MACE-MPA-0+D3(BJ) (machine-learned potential) gives TeAs2 (space group P-3m1) (ε_[1-100] = +0.75%, uniaxial) a cell volume per atom of 24 Å³ per atom.
PET-OMAD-S+D3(BJ) (machine-learned potential) predicts that AlGaS3 (space group R3m) has a cell volume per atom of 17 Å³ per atom.
AM05 predicts that KHBr2 (space group R-3m) has a cell volume per atom of 38 Å³ per atom.
HSE06 hybrid DFT gives ordered Ba0.5Sr0.5Sn2O3 (space group Amm2) a cell volume per atom of 20 Å³ per atom.
HSE06 hybrid DFT gives KBiF6 (space group R-3) a cell volume per atom of 17 Å³ per atom. As measured, KBiF6 (P-4c2) has a volume of 17.33 Å³/atom (diffraction).
DFT (PBEsol) gives 21H-SiC (space group P3m1) (biaxial ε∥ = +1.5%, (0001) plane) a cell volume per atom of 11 Å³ per atom. Measurements on unstrained SiC (R3m) find a volume of 10.33 Å³/atom (diffraction).
PET-OMat-S (machine-learned potential) predicts that W4IrRhAl6 (space group P-3m1) has a cell volume per atom of 15 Å³ per atom.
r2SCAN+D3(BJ) gives C5H3Br2N (space group Fmm2) a cell volume per atom of 14 Å³ per atom.
SevenNet-l3i5+D3(BJ) (machine-learned potential) gives SnS2 (space group R-3m) (at 4 GPa) a cell volume per atom of 21 Å³ per atom.
AM05 predicts that Rb3CoH6 (space group Fm-3m) has a cell volume per atom of 15 Å³ per atom.
PET-OMAD-S (machine-learned potential) predicts that Sn4Ge4SeSTe6 (space group Pm) has a cell volume per atom of 27 Å³ per atom.
DFT-LDA gives PbB2F8 (space group P-3m1) a cell volume per atom of 12 Å³ per atom.
DFT (PBEsol) gives Y4ZnPdAu2Al8 (space group Cm) a cell volume per atom of 19 Å³ per atom.
DFT (PBEsol) gives BaRuPF (space group P4/nmm) (-1% uniaxial strain along [100]) a cell volume per atom of 19 Å³ per atom.
SG4 predicts that Mg6BiSbN (space group F-43m) (biaxial ε∥ = +2%, (001) plane) has a cell volume per atom of 20 Å³ per atom.
r2SCAN meta-GGA predicts that TiNbN (space group P4/nmm) has a cell volume per atom of 13 Å³ per atom.
r2SCAN meta-GGA gives Li8Zn (space group I4/mmm) a cell volume per atom of 18 Å³ per atom.
vdW-DF2 predicts that Rb2NbO3F (space group I4mm) has a cell volume per atom of 18 Å³ per atom.
MACE-MPA-0 (machine-learned potential) predicts that ordered Ta1.5Nb0.5SnO6 (space group P1) has a cell volume per atom of 13 Å³ per atom.
BEEF-vdW gives TiSn2NbSe8 (space group P3m1) a cell volume per atom of 27 Å³ per atom.
vdW-DF-C09 gives Li2PtH6 (space group Fm-3m) (ε_[110] = -2%, uniaxial) a cell volume per atom of 8 Å³ per atom.
MS-B86bl predicts that Ca3SiO (space group Imma) has a cell volume per atom of 22 Å³ per atom. In the lab, Ca3SiO (Pnma) shows a volume of 20.98 Å³/atom (diffraction).
vdW-DF2 gives BaClI (space group C2/m) a cell volume per atom of 45 Å³ per atom.
r2SCAN meta-GGA gives Ni4Cu3Zn (space group I4/mmm) (biaxial ε∥ = -0.8%, (100) plane) a cell volume per atom of 11 Å³ per atom.